Simulation summary

Q: What does r2SCAN give for Ti2Hg5C (space group #164)?
A: The formation energy is -0.3 eV/atom.

Q: What does r2SCAN give for CsPd4CdP2 (space group P4/mmm)?
A: The volume is 22 Å³/atom.

Task: estimate the r²SCAN+rVV10 result for ZnTe (space group #164).
Answer: volume 28 Å³/atom
Experiment gives ZnTe (F-43m) a volume of 28.08 Å³/atom (diffraction).

Task: estimate the r²SCAN+rVV10 result for InI2F (space group #63).
Answer: formation energy -1.3 eV/atom

Task: estimate the r2SCAN result for LaMg2As2 (space group #164).
Answer: plasma energy in r2SCAN 3.40 eV, resistivity at 300 K of a square wire 8 nm wide in r2SCAN 58.2 μΩ cm, phonon-limited resistivity at 77 K by Ziman's formula in r2SCAN 13.26 μΩ cm, rise of the phonon-limited resistivity with temperature at 300 K in r2SCAN 0.35 % per K, Drude lifetime of the electrons at 300 K in r2SCAN 6.5 fs and ratio of the highest to the lowest resistivity by direction 18.30

Q: What does r²SCAN+rVV10 give for CaY2Te3 (space group #12)?
A: The volume is 30 Å³/atom.

Q: What does r2SCAN give for BiZr3F15 (space group #160)?
A: The density is 4.76 g/cm³, the energy above competing phases is 21 meV/atom and the cohesive energy is 5.43 eV/atom.

Q: What does r2SCAN give for Re2Ga3Ge3 (space group #65)?
A: The density is 9.09 g/cm³, the cohesive energy is 4.41 eV/atom and the states at Fermi level is 0.326 per eV per atom.

Task: estimate the r2SCAN result for Ta2NiH2 (space group #108).
Answer: net magnetic moment 0.1 μB/atom

Q: What does HSE06 give for HgF (space group #139)?
A: The theoretical band gap is 2.2 eV.

Task: estimate the PBE result for TiFeSb (space group #216).
Answer: largest atomic moment 1.24 μB, magnetisation 0.21 T, size of the spin polarisation at Fermi level 74 % and lead of parallel spins over the best other order 33 meV per magnetic atom

Q: What does isotropic Eliashberg theory in PBEsol give for ThPd2 (space group #139)?
A: The superconducting temperature by isotropic Eliashberg theory is 0.0 K.

Q: What does r²SCAN+rVV10 give for CsPbF3 (space group #1)?
A: The formation energy is -2.7 eV/atom.

Task: estimate the r²SCAN+rVV10 result for Li3YBi2 (space group #31).
Answer: net magnetic moment 0.0 μB/atom

Q: What does r²SCAN+rVV10 give for InI2Cl (space group #139)?
A: The net magnetic moment is 0.0 μB/atom.

Q: What does r²SCAN's bands fitted to HSE06's (with spin-orbit coupling) give for ZnIn2Te4 (space group #82) (temperature: 300, bands: hse06, carriers: electrons, doping: 19)?
A: The band gap of the bands used, in HSE06 with spin-orbit coupling is 1.45 eV.